Simulation summary

Crystal & Space group & System & Functional & Result & experimental value \\
\hline
rhombohedral BaTiO3 & R3m & +2.4% biaxial strain in the (0001) plane & PBE & hole effective mass (harmonic mean over directions) 1.488 mₑ; strain energy E$_{s}$ 11.76 meV per atom; mean in-plane normal stress in the tension-positive convention 5.847 GPa & - \\
CuRh2Se4 & Fd-3m & at 20 GPa & r²SCAN & average volume per atom 17 Å^3/atom & - \\
Zr2SSe3 & C2 & - & PBEsol & hole effective mass (harmonic mean over directions) 2.410 mₑ & - \\
orthorhombic ordered Ta$_{0.5}$Nb$_{0.5}$Ni$_{3}$ & Pmm2 & -1.5% biaxial strain in the (100) plane & WC & N(E) within ~0.2 eV of E$_{F}$ 0.634 states/eV per atom & - \\
wurtzite CuI & - & - & GFN1-xTB (tight binding) & average volume per atom 30 Å^3/atom & volume 28.51 Å³/atom (diffraction) \\
tetragonal SnSi$_{2}$Ge$_{3}$ & I$\bar{4}$m2 & - & GFN1-xTB (tight binding) & average volume per atom 25 Å^3/atom & - \\
trigonal ordered Hf$_{0.5}$Ti$_{1.5}$NbN$_{3}$ & P3m1 & at 4 GPa & r²SCAN & N(E) within ~0.4 eV of E$_{F}$ 0.408 states/eV per atom & - \\
hexagonal Mn-Bi compound MnBi & P6$_{3}$/mmc & no spin & PBE & lattice parameter a 4.359 Å; c 4.772 Å; mass per unit volume 11.16 g/cm³; nearest-neighbor distance averaged over all atoms 2.586 Å & MnBi (NiAs type, P63/mmc): a = 4.287, c = 6.126 Å (300 K); MnBi (hexagonal, P63/mmc): density 8.8 g/cm³ \\